Computed values

* BaIBr (F-43m): DFT (LDA) calculated band gap 3.92 eV [experiment: BaIBr (Pnma): optical gap 5.35 eV (exciton peak in VUV luminescence excitation spectrum)]
* trigonal CsMgBiBr6 (P312): DFT-HSE06 calculated band gap 4.38 eV
* rhombohedral Bi2Se3 (R-3c): TASK calculated band gap 1.46 eV [experiment: Bi2Se3 (phase not stated): band gap 0.3 eV (bulk, approximate)]
* Cu2Sb-type MnAlGe (P4/nmm), pressure: 5 GPa: DFT-PBEsol calculated band gap 0.00 eV [experiment: MnAlGe (P4/nmm) at ambient pressure: band gap 0 eV (metallic, no gap)]
* zircon-type ScVO4 (I4_1/amd): GW (G0W0@r2SCAN) calculated band gap 4.59 eV [experiment: optical gap 3.49 eV (77 K, lowest band of the luminescence excitation spectrum)]
* trigonal Na2NiO2 (P-3m1): vdW-DF calculated band gap 0.00 eV
* tetragonal GaN (P4_2/mnm): r2SCAN+D3(BJ) calculated band gap 2.44 eV [experiment: GaN (hexagonal, P63mc): band gap 3.45 eV]
* trigonal In6P3BiSb2 (P3m1): HISS calculated band gap 0.00 eV